Simulation summary

LuAlBr4Cl2 (C2) by PET-OMat-S+D3(BJ) (machine-learned potential) => bulk modulus 17 GPa
Y3NO3 (R-3m) by r²SCAN+rVV10 => calculated direct gap E_g,dir 2.533 eV
cinnabar-type mercury telluride, +1.2% shear, axes [11-20] and [0001] by HSE06 hybrid DFT => calculated direct gap E_g,dir 1.455 eV, strain energy per atom 0.281 meV per atom, shearing stress (τ) 0.163 GPa; vs experiment: unstrained HgTe (F-43m): band gap = 0 eV (a semimetal, at an unstated temperature)
Al2SnSe (I-42d) by DFT-LDA (remark: doubtful: it includes the strain energy of another functional's geometry) => formation energy per atom -0.2 eV atom⁻¹
barium zirconium tin oxide Ba2ZrSnO6 (Fm-3m) by HSE06 hybrid DFT => calculated band gap E_g 5.9 eV; vs experiment: BaZr0.5Sn0.5O3 (alloy, Pm-3m): band gap = 4.2 eV (UV-vis diffuse reflectance at room temperature)
MgRbAs3O6 (R3) by MACE-MPA-0 (machine-learned potential) => volume 20 Å^3/atom
cinnabar (mercury sulfide), -0.75% uniaxial strain parallel to [0001] by GW (G₀W₀@HSE06) => calculated direct gap E_g,dir 2.669 eV; vs experiment: unstrained HgS (P3121): band gap = 2.1 eV (red form)
Zn2BeSTe2 (P6_3mc), ε_biax = +3% in the (11-20) plane, all other strains zero by r2SCAN meta-GGA => calculated band gap E_g 0.8 eV